r2SCAN+U fit to orders, Monte Carlo predicts that calcite-type vanadium(III) borate (transition: Curie) has a Curie temperature from exchange parameters fitted to energies of magnetic configurations of 57 K. Experimentally, VBO3 (R-3c) has a Curie temperature of 32 K (roughly).
r2SCAN+U fit to orders, Monte Carlo gives Sc3VO6 (scandium vanadium oxide) [R-3] a Curie temperature from exchange parameters fitted to energies of magnetic configurations of 1.0 K.
r2SCAN+U fit to orders, Monte Carlo predicts that La4NiMn3O12 (lanthanum nickel manganese oxide) [R-3] has a Curie temperature from exchange parameters fitted to energies of magnetic configurations of 435 K.
r2SCAN+U fit to orders, Monte Carlo gives NbV3O8 (niobium vanadium oxide) [C2] a Curie temperature from exchange parameters fitted to energies of magnetic configurations of 146 K.
r2SCAN+U fit to orders, Monte Carlo predicts that TaV3O8 [C2] has a Curie temperature from exchange parameters fitted to energies of magnetic configurations of 143 K.